Calculated properties

According to vdW-DF2, Sn₂Pb₃MgTe₆ in P3m1 (remark: without LO-TO splitting) has a highest phonon wavenumber at q = 0 (without LO–TO splitting) of 173 cm⁻¹.
According to PBEsol, InHf₂Te₄ in P2/m (remark: without LO-TO splitting) has a highest phonon wavenumber at q = 0 (without LO–TO splitting) of 187 cm⁻¹.
At the SevenNet-l3i5 (machine-learned potential) level, Hg₄MgSTe₄ in I4̄m2 (remark: without LO-TO splitting) shows a highest phonon wavenumber at q = 0 (without LO–TO splitting) of 238 cm⁻¹.
According to PET-OMat-S (machine-learned potential), Zn₃Pt₂SrBa in Cm (remark: without LO-TO splitting) has a highest phonon wavenumber at q = 0 (without LO–TO splitting) of 188 cm⁻¹.
According to vdW-DF2, YCuS₂ in P4̄m2 (remark: without LO-TO splitting) has a highest phonon wavenumber at q = 0 (without LO–TO splitting) of 299 cm⁻¹.
According to r2SCAN, Nb₄Ta₃ in I4/mmm (remark: without LO-TO splitting) has a highest phonon wavenumber at q = 0 (without LO–TO splitting) of 202 cm⁻¹.
According to SevenNet-0 (machine-learned potential), In₃CuAg₈ in P3m1 (remark: without LO-TO splitting) has a highest phonon wavenumber at q = 0 (without LO–TO splitting) of 186 cm⁻¹.
At the PET-OMat-S (machine-learned potential) level, Au₂CaBaAs₂ in P3̄m1 (remark: without LO-TO splitting) shows a highest phonon wavenumber at q = 0 (without LO–TO splitting) of 174 cm⁻¹.
At the PBEsol level, GaCuSr in P6₃/mmc (remark: without LO-TO splitting) shows a highest phonon wavenumber at q = 0 (without LO–TO splitting) of 182 cm⁻¹.
At the LDA level, AlGaIr₄Co₂ in P4/mmm (remark: without LO-TO splitting) shows a highest phonon wavenumber at q = 0 (without LO–TO splitting) of 349 cm⁻¹.
According to PET-OMat-S (machine-learned potential), Pd₃Ni₄Co in Cmmm (remark: without LO-TO splitting) has a highest phonon wavenumber at q = 0 (without LO–TO splitting) of 252 cm⁻¹.
According to SevenNet-l3i5 (machine-learned potential), MnCrW₂ in Fm3̄m (remark: without LO-TO splitting) has a highest phonon wavenumber at q = 0 (without LO–TO splitting) of 235 cm⁻¹.
According to r2SCAN, GaSr₂P₂O₈F₂ in P2₁/c (-0.75% (001) biaxial strain) (remark: without LO-TO splitting) has a highest phonon wavenumber at q = 0 (without LO–TO splitting) of 1071 cm⁻¹.
According to PBEsol, Zn₂CaRb₂S₄ in C2/m (remark: without LO-TO splitting) has a highest phonon wavenumber at q = 0 (without LO–TO splitting) of 325 cm⁻¹.
According to PET-OMAD-S (machine-learned potential), VZr₂Si₂ in P4/mbm (remark: without LO-TO splitting) has a highest phonon wavenumber at q = 0 (without LO–TO splitting) of 430 cm⁻¹.
According to LDA, CO2 in Pnma (at 2 GPa) (remark: without LO-TO splitting) has a highest phonon wavenumber at q = 0 (without LO–TO splitting) of 2446 cm⁻¹. Experiment gives CO2 (alpha-CO2 (cubic), Pa-3) a highest zone-centre phonon of 2344 cm⁻¹ (film, 65 K, infrared transmission spectroscopy).
At the PET-MAD-S 1.6 (machine-learned potential) level, Nb₂Ti₂C₃ in C2/m (remark: without LO-TO splitting) shows a highest phonon wavenumber at q = 0 (without LO–TO splitting) of 688 cm⁻¹.
According to SevenNet-l3i5 (machine-learned potential), Mg2ScNbO6 in Fm-3m (remark: without LO-TO splitting) has a highest phonon wavenumber at q = 0 (without LO–TO splitting) of 896 cm⁻¹.
According to PBEsol, GaK₃H₂F₄ in C2/m (remark: without LO-TO splitting) has a highest phonon wavenumber at q = 0 (without LO–TO splitting) of 1769 cm⁻¹.
At the PBEsol level, Mg4La2PtCd in Amm2 (remark: without LO-TO splitting) shows a highest phonon wavenumber at q = 0 (without LO–TO splitting) of 269 cm⁻¹.
According to MACE-MPA-0 (machine-learned potential), Au₅PS₄Cl₂ in Cm (remark: without LO-TO splitting) has a highest phonon wavenumber at q = 0 (without LO–TO splitting) of 502 cm⁻¹.
At the MACE-MPA-0 (machine-learned potential) level, Cs4Sr2Cl4IBr3 in Amm2 (remark: without LO-TO splitting) shows a highest phonon wavenumber at q = 0 (without LO–TO splitting) of 241 cm⁻¹.
At the PBEsol level, MoNb in Pm3̄m (remark: without LO-TO splitting) shows a highest phonon wavenumber at q = 0 (without LO–TO splitting) of 257 cm⁻¹.
At the PBEsol level, Y3Tl in Pm-3m (+1.5% biaxial strain in the (111) plane) (remark: without LO-TO splitting) shows a highest phonon wavenumber at q = 0 (without LO–TO splitting) of 171 cm⁻¹.